Computed values

MACE-MPA-0 (machine-learned potential) gives PtNiAgAl₃ (#99) (remark: doubtful: it relaxed to a cell whose proportions differ from the given one's by over 8%) a bulk modulus B of 124 GPa.

DFT-HSE06 gives 2H delafossite copper aluminum oxide ((112̄0) in-plane biaxial strain of +1%) a computed E_gap of 3.37 eV.

DFT-HSE06 predicts that LiCaBN2 (I-4m2) (remark: doubtful) has a harmonic average of the effective mass of holes over crystal directions of 2.974 m_0.

When unstrained Ti (P63/mmc) is measured, the volume is 17.66 Å³/atom (diffraction). DFT-r2SCAN predicts that Ti (P6/mmm) (+1.5% uniaxial strain along [0001]) has an average volume per atom of 17.2 Å³ per atom.